Calculated properties

Li4RaSb2 (R-3m), +1% biaxial strain parallel to (0001), zero out-of-plane strain / PBEsol (remark: without LO-TO splitting) / top zone-centre optical mode 351 cm⁻¹
Ti2SSe2Te (P3m1) / HISS+SOC / DOS near EF (about ±0.2 eV) 0.216 states/eV per atom
SrB2PtO6 (R-3) / revPBE0 / computed Eg (direct) 4.995 eV
Si2SeO3 (C2) / PET-MAD-S 1.6 (machine-learned potential) / volume 17.7 Å³ per atom
HfTiInAl (P4mm) / PBEsol / compression modulus 112 GPa
alpha-Sb2Te3, +1.6% uniaxial strain parallel to [1-100] / r2SCAN0+SOC / computed Eg (direct) 0.488 eV
HfNi2P2 (P-3m1) / PET-OMAD-S (machine-learned potential) (remark: without LO-TO splitting) / top zone-centre optical mode 400 cm⁻¹
Mg3Ir2ZnSi2 (P3m1) / LDA / volume 15.5 Å³ per atom
ZnGa2SnN4 (I-42m) / PBEsol / average electron effective mass 0.09 m_e
SnO (Pmn21) / r2SCAN+rVV10 (remark: doubtful) / lattice parameter c 4.001 angstrom
LaCuS2 (P3m1), under 2 GPa pressure / r²SCAN / frequency of the lowest Γ-point optical mode (negative values denote imaginary frequencies) 65.65 cm⁻¹ / one-third of the trace of the high-frequency dielectric tensor 7.725 / orientationally averaged refractive index in the long-wavelength limit 2.779 / birefringence (ne − no) -0.004
Mg2LiCuV2O8 (Amm2) / PBEsol / one-third of the trace of the high-frequency dielectric tensor 4.757 / orientationally averaged refractive index in the long-wavelength limit 2.181
Sc6As2PS3 (C2/m) / r²SCAN / frequency of the lowest Γ-point optical mode (negative values denote imaginary frequencies) 131.7 cm⁻¹
Mg3Zn3S4Se2 (P3m1) / r²SCAN (remark: doubtful) / lattice thermal conductivity in the c direction at room temperature 6.085 W/m·K
hexagonal MoSi2 / r²SCAN (remark: without LO-TO splitting) / top zone-centre optical mode 419 cm⁻¹; vs expt.: MoSi2 (I4/mmm): highest zone-centre phonon = 440 cm⁻¹ (Raman scattering)
TaW2Mo2C5 (P3m1) / r²SCAN / volume 10.6 Å³ per atom
ScPt5S (P4/mmm) / SevenNet-l3i5 (machine-learned potential) / C44 37.10 GPa / Poisson's ratio (Voigt–Reuss–Hill average) 0.380 / polycrystalline longitudinal sound velocity 4.176 km s⁻¹ / transverse sound velocity vt of the polycrystalline aggregate 1.837 km s⁻¹ / Debye temperature ΘD from the average sound velocity 245.1 K
Ti2CuGe (P4/mmm), -0.5% biaxial strain in the (001) plane / r2SCAN+rVV10+SOC / volume 14.5 Å³ per atom
Ni2MnCu (C2/c) / PBEsol (remark: not the ground state; doubtful: the cell and its end members may not have kept one structure) / ΔH_mix relative to NiCu (Pmmn) and NiMn (Pmmn) 38.79 meV atom⁻¹
NiSb2 (Fm-3m), using the PtSb2 cell parameters / PBEsol / DOS near EF (about ±0.2 eV) 0.416 states/eV per atom / mean Fermi speed 5.704 10⁵ m/s / largest single-site spin moment (m_max) 0.000 Bohr magnetons
Fr2Se2S (Cmc21) / PBEsol (remark: doubtful) / one-third of the trace of the high-frequency dielectric tensor 4.896 / orientationally averaged refractive index in the long-wavelength limit 2.213
Al5Bi3Se3 (Pmm2) / r²SCAN / harmonic average of the effective mass of holes over crystal directions 0.129 m_e
RbKPdCl4 (Pmmm) / PET-MAD-S 1.6 (machine-learned potential) / modulus of rigidity (Hill average) 10.96 GPa / modulus of elasticity (Hill average) 26.74 GPa / maximum zone-centre phonon frequency ω_max of the modelled cell 312.4 cm⁻¹ / Poisson's ratio (Voigt–Reuss–Hill average) 0.220 / polycrystalline longitudinal sound velocity 3.263 km s⁻¹ / transverse sound velocity vt of the polycrystalline aggregate 1.955 km s⁻¹
HfBe2 (P6/mmm) / vdW-DF3-opt2 / frequency of the lowest Γ-point optical mode (negative values denote imaginary frequencies) 355.1 cm⁻¹
AlAsO4 (Cmcm) / LAK (remark: doubtful) / harmonic average of the effective mass of holes over crystal directions 2.862 m_e
NbTiSi2 (Pmn21) / r²SCAN / enthalpy of formation -0.72 eV per atom
Cd3HgSSe2Te (Cm) / r²SCAN / volume 29.5 Å³ per atom
MgZn3TeS2Se (Amm2) / SevenNet-l3i5 (machine-learned potential) / compression modulus 53 GPa
Ti8CN (Fm-3m) / BLYP / volume 15.2 Å³ per atom
Mg2SeTe (R3m) / v2-sregTM / computed Eg (direct) 2.146 eV
Pb2Ge2STe3 (R3m), +1.2% biaxial strain parallel to (0001) / LDA / volume 27.5 Å³ per atom
β-ZrSi, +1% biaxial strain parallel to (010) / r²SCAN / unit cell dimension a 3.808 angstrom / b lattice parameter 9.906 angstrom / lattice parameter c 3.797 angstrom / mass per unit volume 5.534 g cm⁻³ / mean nearest-neighbor separation 2.599 angstrom / shortest Si nearest-neighbour distance 2.449 angstrom; vs expt.: ZrSi (Cmcm): a = 3.764, b = 9.917, c = 3.748 Å (diffraction, on the paper's own axes); unstrained ZrSi (FeB type, Pnma): density = 5.65 g/cm³ (x-ray)